DFT results

Task: estimate the EAM (force field) result for monoclinic Au₂Ni₈Fe (C2/m, monoclinic).
Answer: volume per atom 12.0 Å³/atom

Q: What does HSE12 give for cubic GaMn₂Nb (Fm3̄m, cubic) ((110)-layered antiferromagnetic order)?
A: The computed bandgap energy is 0.00 eV.

Q: What does DFT (PBEsol) give for rhombohedral InRbS₂ (R3̄m, rhombohedral)?
A: The computed bandgap energy is 1.83 eV.

Task: estimate the optB88-vdW result for Al8PAs3Sb4 (C2) (-0.75% uniaxial strain along [010]).
Answer: hole conductivity effective mass (directional harmonic mean) 0.248 mₑ

Task: estimate the DFT (PBEsol) result for monoclinic ordered Sr₀.₅Ca₀.₅As₂ (C2/m, monoclinic).
Answer: wavenumber of the lowest-lying optical phonon at the Brillouin zone centre (negative if imaginary) 55.24 cm⁻¹

Q: What does r2SCAN-L give for tetragonal Pd₅YCaAsP (P4mm, tetragonal)?
A: The D(E) averaged from about 0.2 eV below to about 0.2 eV above EF is 0.232 states/eV per atom.

Task: estimate the DFT (PBEsol) result for Rh8Au (I4/mmm).
Answer: computed bandgap energy 0.00 eV

Q: What does PBEsol+DMFT give for Nb2Cu3 (I4/mmm)?
A: The max. long-lived d moment (PM state) is 0.197 μ_B, the maximum instantaneous local moment of a d shell is 1.785 μ_B and the quasiparticle mass renormalization is 1.145.

Q: What does PET-OMat-S (machine-learned potential) give for Ti3Pd5 (P4/mmm) (+2.4% uniaxial strain along [100])?
A: The energy difference ΔE with respect to the unstrained lattice is 0.348 meV/atom and the axial stress under uniaxial loading (tensile positive) is 0.301 GPa.

Task: estimate the GAM result for monoclinic In₃MgSr₂ (Cm, monoclinic) (remark: doubtful: it includes the strain energy of another functional's geometry).
Answer: formation energy from the elements -0.07 eV per atom

Q: What does DFT (r2SCAN) give for orthorhombic PbCO₃ (Pmmn, orthorhombic) (remark: doubtful)?
A: The hole conductivity effective mass (directional harmonic mean) is 2.788 mₑ.

Q: What does DFT (PBEsol) give for Ag2UO4 (I4/mmm)?
A: The stiffness matrix element C13 is 71.08 GPa, the stiffness matrix element C33 is 214.7 GPa, the stiffness matrix element C44 is 10.02 GPa and the νH is 0.393.

Task: estimate the DFT (r2SCAN) result for hexagonal AlBa₆SbAs (P6̄, hexagonal).
Answer: formation energy from the elements -0.76 eV per atom

Task: estimate the DFT (PBEsol) result for rhombohedral PrRbS₂ (R3̄m, rhombohedral) ((0001)-plane biaxial strain: +0.75%) (remark: doubtful: the cell may not be fully relaxed).
Answer: volume per atom 28.5 Å³/atom
Measurements on unstrained PrRbS2 (R-3m) find a volume of 29.44 Å³/atom (293 K, diffraction).

Task: estimate the B1WC result for monoclinic TeAsCl (C2/m, monoclinic).
Answer: computed Eg^dir 1.690 eV

Task: estimate the MACE-MPA-0 (machine-learned potential) result for monoclinic Fe₂Y₄In₃ (P2/m, monoclinic).
Answer: wavenumber of the lowest-lying optical phonon at the Brillouin zone centre (negative if imaginary) 69.85 cm⁻¹

Q: What does mBEEF give for monoclinic In₂Zn₄AsPN₈ (Pm, monoclinic)?
A: The computed Eg^dir is 1.672 eV.

Q: What does DFT-LDA give for monoclinic Ni₂CoMnB₄ (Pm, monoclinic)?
A: The volume per atom is 7.6 Å³/atom.

Task: estimate the PBEsol+DMFT result for monoclinic NiAgI₄ (C2, monoclinic).
Answer: max. long-lived d moment (PM state) 0.456 μ_B, maximum instantaneous local moment of a d shell 1.052 μ_B and quasiparticle mass renormalization 1.395

Task: estimate the MS-B86bl result for trigonal Co₉FeIn₂N₃ (P3̄m1, trigonal).
Answer: volume per atom 10.9 Å³/atom

Q: What does HSE12s give for tetragonal ordered W₀.₅Mo₀.₅Ru (P4/mmm, tetragonal)?
A: The D(E) averaged from about 0.2 eV below to about 0.2 eV above EF is 0.788 states/eV per atom and the average band velocity magnitude at EF is 7.322 10⁵ m/s.

Q: What does PET-OMat-S (machine-learned potential) give for FeCu9Zn2 (P4/mmm)?
A: The incompressibility is 131 GPa.

Q: What does SevenNet-0 (machine-learned potential) give for monoclinic VNb₄TaC₃ (Cm, monoclinic)?
A: The VRH shear modulus G is 67.11 GPa, the Young's modulus (Voigt–Reuss–Hill average) is 181.9 GPa, the νH is 0.355, the polycrystalline longitudinal elastic wave velocity vl is 5.939 km/s, the transverse sound velocity vt of the polycrystalline aggregate is 2.814 km/s and the θD from the mean sound velocity is 391.8 K.

Q: What does DFT (PBEsol) give for tetragonal Ga₂Ni₃IrMn₂ (P4̄m2, tetragonal) (remark: doubtful: it relaxed to a cell whose proportions differ from the given one's by over 8%)?
A: The formation energy from the elements is -0.28 eV per atom.

Q: What does DFT (r2SCAN) give for tetragonal In₂CaSb (P4/mmm, tetragonal)?
A: The ρ_calc is 5.988 g cm⁻³.

Task: estimate the hybrid DFT (HSE06) result for tetragonal CdB₂O₄ (I4/m, tetragonal).
Answer: average electron effective mass 0.61 mₑ

Q: What does hybrid DFT (HSE06) give for hexagonal CuAgRb₂Te₂ (P6̄m2, hexagonal)?
A: The formation energy from the elements is -0.74 eV per atom.

Q: What does PBEsol+SOC give for hexagonal GaInSc₄N₂ (P6̄m2, hexagonal)?
A: The D(E) averaged from about 0.2 eV below to about 0.2 eV above EF is 0.525 states/eV per atom.

Task: estimate the r2SCAN+D3(BJ) result for orthorhombic CS₂ (Cmce, orthorhombic) ((001)-plane biaxial strain: -0.8%).
Answer: volume per atom 25.5 Å³/atom

Q: What does BEEF-vdW give for Co3Pt (I4/mmm)?
A: The net spin moment is 1.39 μ_B/atom.

Task: estimate the AK13 result for t-HfO₂ (+1.6% strain along the [110] axis, no transverse cell relaxation).
Answer: average electron effective mass 0.90 mₑ

Q: What does rVV10 give for monoclinic Pb₃Te₂Br₂ (C2/m, monoclinic) ((001)-plane biaxial strain: +1.5%)?
A: The strong-absorption edge at α = 10 × 10⁴ cm⁻¹ is 1.684 eV, the reflectance R at λ = 589 nm is 47.53 %, the refractive index at 589 nm is 4.482, the k at 589 nm is 2.029, the refractive index at 193 nm is 1.061 and the k at 193 nm is 1.320.